As measured, HfV2 (Fd-3m) has a volume of 16.87 Å³/atom (diffraction). According to LAK, cubic Laves phase HfV2 has a volume of 18 Å³/atom. At the B3LYP level, MnI2 (P-3m1) (remark: it relaxed far from the starting structure) shows a volume of 60 Å³/atom. In experiments on ZrIrSn (P-62m), the volume is 18.88 Å³/atom (diffraction). At the PET-MAD (a learned potential that was trained on r2SCAN), at its own relaxed structure and not DFT's level, ZrIrSn (P-62c) shows a volume of 19 Å³/atom. Experimentally, RbH2PO4 (Fdd2) has a volume of 13.04 Å³/atom (diffraction). At the r²SCAN level, tetragonal RbH2PO4 (I-42d) shows a volume of 13 Å³/atom.